* SnTe₈Se₇O₃₂ in P1: r2SCANh calculated band gap 4.15 eV
* intermetallic HfTa₅Mo₆ in Immm, isolated Ag impurity: r²SCAN heat of solution of Ag 0.50 eV, heat of solution of Ag at saturation 0.81 eV, change of volume by one atom of Ag 2.1 Å³
* Cd₅Te₄Se in P3m1, lithium interstitial (Liᵢ): r²SCAN volume that one added Li atom takes up 18.4 Å³, change of the cell's net moment with one Li atom added 0.00 μB
* TiSi₂ (titanium silicide) in P6₄22: r²SCAN shear modulus 129 GPa, Young's modulus 301 GPa [measured: TiSi2 (Fddd): shear modulus 116.9 GPa (single crystal, Hill average of Nakamura's measured elastic constants), Young's modulus 260 GPa]
* Sc5TiN6 in P-1, no spin: r²SCAN calculated band gap 0.00 eV
* CsMo₂TcS₃ (cesium molybdenum technetium sulfide) in P2₁/m, (100)-oriented surface: the study of adsorption in BEEF-vdW (on RPBE's structures) spread of the adsorption energy of H over BEEF-vdW's ensemble 0.11 eV, spread of the adsorption energy of S over BEEF-vdW's ensemble 0.10 eV, spread of the adsorption energy of H less that of S over BEEF-vdW's ensemble 0.10 eV
* wurtzite LiCl(101̄0) surface: r2SCAN+rVV10 ionization potential 7.76 eV
* orthorhombic InS in Pnnm: r2SCAN+rVV10 density 5.15 g/cm³, energy above competing phases -35 meV/atom, cohesive energy 3.57 eV/atom [measured: density 5.18 g/cm³]
* SrCd2Ge2 in I4/mmm: r²SCAN volume 23.9 Å³ per atom [measured: volume 24.18 Å³/atom (diffraction)]
* Y₁₅Pt₁₆AgP₁₆ (yttrium platinum silver phosphide) in Fmm2: r²SCAN bulk modulus 134 GPa
* KInTe₂ (potassium indium telluride) in I4/mcm: r2SCANh calculated least direct gap 2.12 eV, calculated band gap with spin-orbit coupling 1.73 eV, density 4.84 g/cm³, energy above competing phases -76 meV/atom
* YZr₃N₄ (yttrium zirconium nitride) in C2/m: r²SCAN energy of formation -1.94 eV per atom